DFT-PBEsol predicts that Mg2HgS2Se (P3m1) has a bulk modulus of 54 GPa.
MACE-MPA-0+D3(BJ) (machine-learned potential) predicts that GaAlNP (P3m1) has a bulk modulus of 93 GPa.
DFT-r2SCAN gives ScBi<sub>2</sub>S<sub>4</sub>I (P4/mmm) an atomic volume of 33.6 Å³/atom.
SevenNet-l3i5 (machine-learned potential) predicts that RuPd<sub>2</sub>Ni<sub>3</sub>Si<sub>3</sub> (Amm2) has a lowest Γ-point phonon frequency excluding acoustic modes (imaginary reported as negative) of 94.18 cm^-1.
DFT-PBEsol gives calcium lanthanum sulfide (I-42d) (+2% (001) biaxial strain) an atomic volume of 23.0 Å³/atom.
DFT-PBEsol predicts that Sn<sub>2</sub>CGe (R3m) (+2% axial strain in the [1-100] direction) has a mean strain normal to the load axis of -0.552 %.
optB88-vdW predicts that barium zirconium sulfide (P3m1) has an atomic volume of 25.9 Å³/atom.
rSCAN gives LiLaAg<sub>2</sub> (P4/mmm) a formation energy per atom of -0.10 eV per atom.
vdW-DF gives Zn<sub>2</sub>GeSiN<sub>4</sub> (Pc) (remark: doubtful: it includes the strain energy of another functional's geometry) a formation energy per atom of -0.57 eV per atom.
DFT (LDA) gives PtCu<sub>2</sub>Al (R3m) a computed E<sub>g</sub> of 0.00 eV.
SevenNet-0 (machine-learned potential) gives AuScF<sub>4</sub> (R-3m) an atomic volume of 14.0 Å³/atom.
PET-OMat-S (machine-learned potential) predicts that Mo2Fe (Fmmm) (+2% uniaxial strain along [001]) has an atomic volume of 14.5 Å³/atom.
DFT-PBE gives rubidium molybdate (C2/m) (+3% strain along [100], no Poisson relaxation) a mean nearest-neighbour distance of 2.102 Å, a minimum first-shell coordination distance d<sub>min</sub> of O of 1.784 Å and a longest O bond length in the first coordination shell of 1.788 Å.
Measurements on unstrained Te (P3221) find a highest zone-centre phonon of 141 cm⁻¹ (Raman at room temperature). PET-OMat-S+D3(BJ) (machine-learned potential) gives tellurium-I ((0001)-plane biaxial strain: -2.25%, cell clamped out of plane) (remark: without LO-TO splitting) a highest-frequency Γ mode without LO–TO splitting of 140 cm^-1.
PET-OMat-S (machine-learned potential) gives In<sub>2</sub>AlN<sub>2</sub>As (P3m1) a formation energy per atom of -0.10 eV per atom.
DFT-r2SCAN gives a two-dimensional crystal of TiWS<sub>2</sub>Se<sub>2</sub> (remark: doubtful) a workfunction of 6.01 eV.